{"formula": "ordered Ge0.25Si0.75", "sg": "Fmm2", "case": "-1% uniaxial strain along [100]", "xc": "GFN1-xTB (tight binding)", "volume [Å³/atom]": 23.6}
{"formula": "MoRu2Al", "sg": "Fm-3m", "xc": "DFT (PBEsol)", "volume [Å³/atom]": 13.9}
{"formula": "w-boron nitride", "sg": "P63mc", "xc": "PET-OMat-S (machine-learned potential)", "volume [Å³/atom]": 6.0, "experimental value": "BN (F-43m): volume = 5.91 Å³/atom (diffraction)"}
{"formula": "α-calcium", "xc": "PET-OMAD-S (machine-learned potential)", "volume [Å³/atom]": 40.5, "experimental value": "volume = 43.63 Å³/atom (299 K, diffraction)"}